crystal & symmetry & system & method & calculated energy gap [eV] & experiment \\
\hline
HfTa3C4 & C2/m & +1% biaxial strain in the (100) plane & DFT-PBE & 0.00 & - \\
ZnSe & - & - & HSE03 & 2.08 & band gap 2.58 eV (298 K) \\
ordered W$_{0.5}$Mo$_{0.5}$S$_2$ & P$\bar{3}$m1, trigonal & (0001)-plane biaxial strain: -3% & PBE+D3(BJ) & 0.88 & unstrained W0.5Mo0.5S2 (alloy, P63/mmc): band gap 1.4 eV (photoluminescence at ambient conditions) \\
CaCO$_3$ & Pnma, orthorhombic & uniaxially strained by +2% along [001] & PBE+D4 & 4.66 & - \\
Sn$_3$S$_5$Se & P3m1, trigonal & - & HSE06@PBE & 1.44 & - \\
In$_2$Sc$_2$YN$_5$ & R3m, rhombohedral & uniaxially strained by +1.5% along [11$\bar{2}$0] & DFT-PBE & 1.24 & - \\
SnHfO4 & Pmn21 & - & DFT-PBE & 2.40 & - \\
Si & - & - & DFT (LDA) & 0.45 & band gap 1.12 eV (diamond structure) \\